Compound & Symmetry & Case & Theory & Remark & Result & observed \\
\hline
MgHgS2 & P-4m2 & +2% biaxial (001) strain at constant perpendicular cell length & SevenNet-l3i5 (machine-learned potential) & - & E_strain 6.098 meV atom⁻¹; mean in-plane stress σ∥ (positive = tensile) 1.878 GPa & - \\
zinc-blende CdTe & F-43m & -1% uniaxial strain along [111] & DFT-PBEsol & without LO-TO splitting & highest phonon wavenumber at q = 0 (without LO–TO splitting) 143 cm-1 & unstrained CdTe (F-43m): highest zone-centre phonon 141 cm⁻¹ (Raman scattering) \\